{"formula": "FePtSi4", "sg": "R-3m", "xc": "DFT (PBEsol)", "remark": "doubtful: it includes the strain energy of another functional's geometry", "formation energy [eV per atom]": -0.5}
{"formula": "Cr2 O6 Te1", "sg": "P4₂/mnm, No. 136", "experiment": "ordered moment = 2.45 μB (for Cr, 4.2 K)", "xc": "PBE+U", "largest spin moment on one atom [μB]": 2.900}
{"formula": "Fe4 Na1 Sb12", "sg": "Im-3, No. 204", "experiment": "band gap = 0 eV (a metal, no gap)", "xc": "DFT (PBE)", "theoretical band gap [eV]": 0.0}
{"formula": "In1 S2 Ta1", "sg": "P-6m2, No. 187", "xc": "HSE03", "theoretical band gap [eV]": 0.0}
{"formula": "HgZnS2", "sg": "Cm", "case": "-3% uniaxial strain along [010]", "xc": "DFT (PBEsol)", "electron effective mass [electron masses]": 0.07}
{"formula": "B4 Fe2 Mo1", "sg": "Immm, No. 71", "case": "+0.75% uniaxial strain parallel to [001]", "xc": "LAK", "theoretical band gap [eV]": 0.0}
{"formula": "Cr1 Ge1 Te3", "case": "isolated sheet, biaxially strained in plane by +2%", "xc": "DFT (PBE)", "ionization energy [eV]": 5.2}
{"formula": "zinc chloride", "sg": "R-3m, No. 166", "xc": "rVV10", "highest zone-centre vibration of the computed cell [cm⁻¹]": 250.6}
{"formula": "Pb2TiSnO6", "sg": "Amm2", "xc": "MS2", "remark": "doubtful: it includes the strain energy of another functional's geometry", "formation energy [eV per atom]": -2.0}
{"formula": "Mg1 O3 Zn2", "sg": "P3m1, No. 156", "case": "under an applied pressure of 8 GPa", "xc": "DFT (PBEsol)", "lattice constant a [Å]": 3.177, "lattice constant c [Å]": 7.724, "density [g/cm³]": 4.995, "mean distance to the nearest neighbour [Å]": 1.937, "shortest distance from Mg to its first shell of neighbours [Å]": 1.929, "longest distance from Mg to its first shell of neighbours [Å]": 1.939}
{"formula": "Ge2SbAuTe5", "sg": "P3m1", "case": "+2% biaxial strain in the (0001) plane", "xc": "DFT (PBE)", "density of states within about 0.2 eV of the Fermi level [states/eV per atom]": 0.660, "energy relative to the unstrained cell [meV/atom]": 3.221, "mean in-plane stress, positive in tension [GPa]": 0.972}
{"formula": "PbGeO3", "sg": "Cm", "case": "-1% uniaxial strain along [100]", "xc": "DFT (PBE)", "energy relative to the unstrained cell [meV/atom]": 0.131, "uniaxial stress, positive in tension [GPa]": -0.255}
{"formula": "Ge2 Sc2 Se5", "sg": "P-3m1, No. 164", "xc": "rVV10", "theoretical smallest direct gap [eV]": 0.795}
{"formula": "Br1 Ge2 P1", "case": "isolated sheet, biaxially strained in plane by +2%", "xc": "DFT (PBEsol)", "theoretical band gap [eV]": 1.0}
{"formula": "Al2 Ga1 In1 N4", "sg": "I-4, No. 82", "case": "+2.4% uniaxial strain parallel to [100]", "xc": "r2SCAN+D3(BJ)-ATM", "lowest optical phonon at the zone centre (negative if imaginary) [cm⁻¹]": 183.3, "mean electronic relative permittivity": 5.200, "long-wavelength refractive index (mean over directions)": 2.280}
{"formula": "cubic STO", "case": "-3% uniaxial strain parallel to [001]", "experiment": "unstrained SrTiO3 (Pm-3m): volume = 11.91 Å³/atom (diffraction)", "xc": "rigid-ion Morse (force field)", "volume [Å³ per atom]": 12}
{"formula": "Mg4InCrO7", "sg": "P63/mmc", "xc": "PBE+U", "largest spin moment on one atom [μB]": 3.010}
{"formula": "Ba1 Mn3 O12 Sn4", "sg": "Im-3, No. 204", "xc": "PBE+U", "volume [Å³ per atom]": 13}
{"formula": "Cu1 Ge1 In2 O6", "sg": "P-6m2, No. 187", "xc": "DFT (PBE)", "largest spin moment on one atom [μB]": 0.634}
{"formula": "Nb1 Ni1 Si1", "sg": "F-43m, No. 216", "xc": "PET-OMat-S (machine-learned potential)", "shear modulus (Hill average) [GPa]": 58.14, "Young's modulus (Hill average) [GPa]": 157.5, "elastic constant C11 [GPa]": 256.8, "elastic constant C12 [GPa]": 142.6, "elastic constant C44 [GPa]": 58.82, "Poisson's ratio (Hill average)": 0.355}
{"formula": "Nb1 Si4 Ti1", "sg": "F222, No. 22", "xc": "DFT (PBEsol)", "lattice constant a [Å]": 4.782, "lattice constant b [Å]": 8.254, "lattice constant c [Å]": 8.571, "density [g/cm³]": 4.970, "mean distance to the nearest neighbour [Å]": 2.533}
{"formula": "Ag2 Ba2 P1 Sb1", "sg": "P-6m2, No. 187", "xc": "SevenNet-0 (machine-learned potential)", "shear modulus (Hill average) [GPa]": 17.60, "Young's modulus (Hill average) [GPa]": 46.88, "elastic constant C11 [GPa]": 79.96, "elastic constant C12 [GPa]": 47.32, "elastic constant C13 [GPa]": 28.13, "elastic constant C33 [GPa]": 61.60}
{"formula": "TiO2", "sg": "P3221", "experiment": "TiO2 (P42/mnm): volume = 10.40 Å³/atom (diffraction)", "xc": "rigid-ion Morse (force field)", "volume [Å³ per atom]": 19}
{"formula": "Ba2BiSbO6", "sg": "Fm-3m", "case": "+2.4% biaxial strain in the (001) plane, other dimensions held", "xc": "DFT (PBE)", "hole mass (harmonic mean over directions) [m_e]": 0.689, "energy relative to the unstrained cell [meV/atom]": 14.96, "mean in-plane stress, positive in tension [GPa]": 6.064}